Calculated properties

rVV10 gives CS14 [R-3m] (under 8 GPa) a volume per atom of 19.5 Å³ per atom. When CS14 (R-3m) at ambient pressure is measured, the volume is 25.30 Å³/atom (diffraction).
rVV10 predicts that C6H6GaIO2 [P-1] has a volume per atom of 12.4 Å³ per atom.
SevenNet-l3i5 (machine-learned potential) predicts that B2 MnPd [Pm-3m] ((111) plane strained biaxially by -2%) (remark: not the ground state) has a volume per atom of 15.0 Å³ per atom. Experiment gives unstrained MnPd (Pm-3m) a volume of 15.63 Å³/atom (diffraction).
PET-MAD-S 1.6 (machine-learned potential) gives Pd8SbP2 [C2/m] ((100) plane strained biaxially by +0.75%) a volume per atom of 15.5 Å³ per atom.